Within DFT-PBEsol, ordered Mg0.5Zn0.5O (Pmmm, #47) (remark: doubtful) is found to have a directional harmonic mean hole mass ⟨1/mh*⟩⁻¹ of 1.437 mₑ. In6Te7Se (Pm) (middle pair) was studied in rVV10, where its density of states within about 0.4 eV of the Fermi energy equals 0.312 states/eV per atom and its pair interaction energy E_int (negative values indicate attraction) equals 0.021 eV. the (1 1 0) NiIrSi2 surface (Pmm2, #25) (8.9 Å film) was studied in DFT-PBEsol, where its specific surface energy equals 1.33 J/m2. Within DFT (LDA), Ge_Si (next to 2 Mo, 6 Si and 4 Ti) in MoTiSi2 (Pmm2, #25) (1 in 16) is found to have a density of states within about 0.4 eV of the Fermi energy of 0.471 states/eV per atom. PtSnS4 (P2/m, #10) was studied in DFT (LDA) (remark: doubtful: it includes the strain energy of another functional's geometry), where its formation enthalpy equals -0.55 eV per atom. Within SCAN, the (0 0 1) face-centered cubic aluminum surface (16.1 Å film) is found to have an electron work function of 4.33 eV. Measurements on the (001) surface of Al (Fm-3m) find a work function of 4.41 eV (fcc, (001) face). Within PBE+D3(BJ), Sb substituting for Se (site 2 of 4) in NbSeTe (P3m1) (25% Sb) is found to have a density of states within about 0.4 eV of the Fermi energy of 0.772 states/eV per atom. A sheet of rhombohedral BiI3 (R-3) (1 layer) was studied in DFT (LDA), where its ionization potential equals 6.67 eV. Experimentally, BiI3 (R-3) has an ionisation energy of 6.3 eV (film, ultraviolet photoelectron spectroscopy). Within DFT-PBE, the (1 1 0) CoMoTa2 surface (Fm-3m, #225) (4.5 Å film) is found to have an average nearest-neighbor distance of 2.520 Å, a separation of the film's two opposite outermost atomic planes of 2.189 Å and a minimum distance between any two atoms of 2.496 Å. Within DFT (LDA), the (11-20) AlB2-type magnesium diboride surface (P6/mmm, #191) (6.1 Å film) is found to have an electron work function of 4.59 eV. Within DFT-PBEsol, the (1 0 0) TiYGe surface (P4/nmm, #129) (10.0 Å film) is found to have an average nearest-neighbor distance of 2.747 Å, a separation of the film's two opposite outermost atomic planes of 8.037 Å and a minimum distance between any two atoms of 2.595 Å. A neutral Zn vacancy (site 5 of 5) in MgZn5S4Te2 (P3m1) (36-atom cell) was studied in DFT-PBE (remark: doubtful), where its net spin magnetic moment per cell equals 0.239 μ_B and its highest spin magnetic moment among all atomic sites equals 0.036 μ_B. wurtzite GaSb (P63mc) was studied in PET-MAD-S 1.6 (machine-learned potential), where its mean atomic volume equals 28.9 Å3/atom. Within MACE-MPA-0 (machine-learned potential), the (0 1 0) Sc2GeHfO7 surface (Cm, #8) (4.4 Å film) is found to have a specific surface energy of 1.24 J/m2. Within DFT (LDA), Al2YLaO6 (R32, #155) is found to have an effective mass of electrons of 1.20 mₑ. the (0001) hexagonal close-packed terbium surface (5.8 Å film) was studied in DFT-PBE (remark: not the ground state), where its density of states within about 0.2 eV of the Fermi energy equals 5.596 states/eV per atom, its spin polarization near the Fermi level equals -66.92 % and its highest spin magnetic moment among all atomic sites equals 5.813 μ_B. Neutral v_W in ordered W0.5Mo0.5N (Pmm2, #25) (32-atom cell) was studied in DFT-r2SCAN, where its density of states within about 0.4 eV of the Fermi energy equals 0.447 states/eV per atom. ordered Ga0.5Al0.5Sb (P-4m2, #115) was studied in DFT (LDA), where its Voigt–Reuss–Hill shear modulus equals 33.34 GPa, its Young's modulus (Voigt–Reuss–Hill average) equals 83.56 GPa, its elastic constant C11 equals 106.8 GPa, its elastic constant C12 equals 22.29 GPa, its elastic constant C13 equals 40.55 GPa and its elastic constant C33 equals 87.89 GPa. Within DFT-PBEsol, TiZrSiGe (P21/m, #11) is found to have a minimum distance between any two atoms of 2.497 Å. Within vdW-DF-cx, In2Ga2P3As (Amm2) is found to have a mean atomic volume of 24.1 Å3/atom. Within vdW-DF-cx, Sn6WMo2 (C222, #21) (remark: doubtful: it includes the strain energy of another functional's geometry) is found to have a formation enthalpy of 0.30 eV per atom. Neutral v_Ge in ordered Sn0.5Ge0.5Se (Pmc21, #26) (32-atom cell) was studied in rVV10, where its average outward breathing displacement of the defect's nearest neighbours equals 0.009 Å and its greatest distance moved by any host atom equals 0.359 Å. WNbSe4 (P-6m2, #187) was studied in PBE+D3(BJ), where its density of states within about 0.4 eV of the Fermi energy equals 0.397 states/eV per atom. MgFe2O3 (I4/mmm) was studied in DFT-PBEsol, where its length of lattice vector a equals 2.970 Å, its length of lattice vector c equals 12.91 Å, its mass per unit volume equals 5.365 g cm⁻³, its average nearest-neighbor distance equals 2.093 Å and its minimum distance between any two atoms equals 2.081 Å. Within PET-OMat-S (machine-learned potential), Ag2Mg (C2/m, #12) is found to have a mean atomic volume of 18.4 Å3/atom. A sheet of ordered HfSe0.75S1.25 (Cm, #8) (2 layers) was studied in r2SCAN+rVV10, where its electron affinity (EA) equals 5.26 eV. The (001) surface of ThGeO4 (I41/a) (14.3 Å film) was studied in DFT-r2SCAN, where its average nearest-neighbor distance equals 1.865 Å, its separation of the film's two opposite outermost atomic planes equals 13.24 Å and its minimum distance between any two atoms equals 1.752 Å. F_C in a sheet of carbon (1 in 32) was studied in DFT-PBE, where its net spin magnetic moment per cell equals 1 μ_B and its highest spin magnetic moment among all atomic sites equals 0.127 μ_B. the (1 1 0) Al2CoRh surface (P4/mmm, #123) (4.2 Å film) was studied in DFT-PBE, where its net magnetic moment μ equals 0.19 μB/atom. The (11-20) surface of TiNbC2 (R-3m) (9.3 Å film) was studied in DFT-PBEsol, where its electron work function equals 3.93 eV. A neutral As vacancy (site 3 of 5) in In4Ga4As7Sb (Amm2) (32-atom cell) was studied in DFT-PBEsol, where its calculated energy gap between occupied and unoccupied states equals 0.000 eV. Within DFT-PBEsol, the (10-10) In3Ag2 surface (P-3m1, #164) (4.1 Å film) is found to have an electron work function of 4.01 eV.